Calculated properties

compound & symmetry & case & functional & remark & V/N [Å3/atom] & experiment \\
\hline
C$_{12}$H$_{6}$Se$_{6}$ & C2/c & at 4 GPa & BEEF-vdW & - & 13.1 & C12H6Se6 (C2/c) at ambient pressure: volume 16.01 Å³/atom (295 K, diffraction) \\
Ga3Al2P4Bi & R3m & - & r2SCAN & - & 22.3 & - \\
Co$_{6}$PdNi & Pmm2 & - & MACE-MPA-0 (machine-learned potential) & - & 11.5 & - \\
L21 Ni$_{2}$CuSn & - & -1% biaxial strain in the (111) plane & LDA & - & 12.3 & unstrained Ni2CuSn (Fm-3m): volume 13.05 Å³/atom (diffraction) \\
Ag3P11 & Cm & -2% biaxial strain in the (100) plane & PET-OMat-S (machine-learned potential) & - & 20.2 & unstrained Ag3P11 (Cm): volume 20.31 Å³/atom (diffraction) \\
Lu$_{2}$Si$_{2}$Se$_{7}$ & C2/m & - & r2SCAN & - & 27.6 & - \\
SnGeSi$_{4}$C$_{4}$ & Cm & at 12 GPa & PET-OMAD-S (machine-learned potential) & - & 12.2 & - \\
Ta$_{2}$TiSiC$_{4}$ & P3m1 & -2% biaxial strain in the (10-10) plane & PBEsol & - & 12.4 & - \\
Pt$_{6}$AgAuZn$_{4}$ & I4/mmm & - & PBEsol & - & 14.6 & - \\
CoNi$_{5}$ & Amm2 & - & PET-OMat-S (machine-learned potential) & - & 10.8 & - \\
Ba$_{2}$MgP$_{2}$ & Cmc2$_{1}$ & - & PET-MAD-S 1.6 (machine-learned potential) & - & 30.6 & - \\
Ag$_{8}$CuBi$_{3}$ & P3m1 & - & r2SCAN & - & 21.1 & - \\
NaZn4As3 & R-3m & - & PBEsol & - & 19.9 & volume 20.61 Å³/atom (200 K, diffraction) \\
Mn$_{2}$Rh$_{3}$Ge & P6$_{3}$/mmc & - & HSE06 & not the ground state & 15.3 & - \\
NaFe$_{2}$Sb$_{2}$ & I4/mmm & +0.8% uniaxial strain along [100] & PBEsol & - & 20.5 & - \\
Sc$_{2}$InSe & P6$_{3}$/mmc & - & PET-OMat-S (machine-learned potential) & - & 22.8 & - \\
TiW2Mo4Al & R3m & -2% uniaxial strain along [0001] & PBEsol & - & 15.2 & - \\
Ta$_{2}$Nb$_{4}$As$_{3}$Bi$_{3}$ & Cm & -3% biaxial strain in the (100) plane & PET-OMat-S (machine-learned potential) & - & 20.2 & - \\
CoNi$_{3}$S$_{4}$ & P$\bar{4}$3m & - & r2SCAN & - & 16.4 & - \\
La$_{2}$FeHgO$_{6}$ & R3 & R3 order with 43% unlike pairs & r2SCAN & - & 13.4 & - \\
Al6SbAs5 & R3 & - & MACE-MPA-0 (machine-learned potential) & - & 24.3 & - \\
Y$_{2}$HfIr$_{3}$ & P4/mmm & - & PET-MAD-S 1.6 (machine-learned potential) & - & 19.2 & - \\
Pd$_{3}$S & Cmcm & +1% biaxial strain in the (010) plane & PBEsol & - & 15.3 & - \\
Hf$_{4}$FeZn & P4/mmm & - & MACE-MPA-0 (machine-learned potential) & - & 18.5 & - \\